Calculated properties

| Crystal | Space group | Case | Functional | Remark | Result | measured |
|---|---|---|---|---|---|---|
| BeCdZn2O4 | R3m | - | r2SCAN | - | formation energy from the elements -1.67 eV atom⁻¹ | - |
| CdZrZnSn | Pmmm | - | SOGGA | - | formation energy from the elements -0.34 eV atom⁻¹ | - |
| CuYGe | P6_3mc | using the CuYSn cell parameters | PBEsol | without LO-TO splitting | top zone-centre optical mode 187 1/cm | - |
| MnCo | Pmma | - | PBEsol | - | DOS within ~0.4 eV of EF 1.111 states/eV per atom; ω_max(Γ) of the simulation cell 323.3 1/cm; maximum atom-resolved spin moment 0.899 μ_B | - |
| SrCuAgGeS3Se | P1 | - | HSE06 | doubtful: this method may have relaxed the cell to another structure than the given one | computed minimum direct energy gap 2.144 eV | - |
| LiInSSe | I2_12_12_1 | ε_[100] = +1.5%, uniaxial | PBEsol | - | computed minimum direct energy gap 1.860 eV | - |
| Ca4BiTe2Br | I4/mmm | at 0.5 GPa | PBEsol0 | - | lowest optical phonon frequency at Γ (imaginary shown as negative) 51.44 1/cm | - |
| Hf2ZrGa3 | Cmmm | - | WC | - | DOS within ~0.2 eV of EF 0.645 states/eV per atom | - |
| ordered Hg0.8Cd0.2Se0.4Te0.6 | Imm2 | +1% (010) biaxial strain | PBEsol | - | volume 32.4 A^3/atom | - |
| HfVAl6 | P4/mmm | - | PET-MAD-S 1.6 (machine-learned potential) | - | lowest optical phonon frequency at Γ (imaginary shown as negative) 135.2 1/cm | - |
| Sc4C2SbTe | P-6m2 | - | vdW-DF2 | - | volume 19.3 A^3/atom | - |
| ordered LiMgAs0.5P0.5 | P-4m2 | m/n superlattice, m = 2, n = 2 | HSE06 | - | computed Eg 2.04 eV | - |
| LiTi2As3 | P-4m2 | - | OFR2 | - | volume 16.1 A^3/atom | - |
| hexagonal PdTe | - | ε_[0001] = -2.25%, uniaxial | PBEsol | - | volume 20.8 A^3/atom | unstrained PdTe (P63/mmc): volume 21.17 Å³/atom (diffraction) |
| PbPtO4 | I4_1md | - | HSE06 | - | computed Eg 1.96 eV | - |
| Zr6MnFe2Rh3 | Cmmm | - | r2SCAN | - | DOS within ~0.4 eV of EF 0.615 states/eV per atom; spin polarisation in the vicinity of the Fermi level 16.48 %; ω_max(Γ) of the simulation cell 248.9 1/cm; maximum atom-resolved spin moment 1.692 μ_B; E_mix (ref. Zr2MnRh and Zr2FeRh, both P4/mmm) 10.77 meV per atom | - |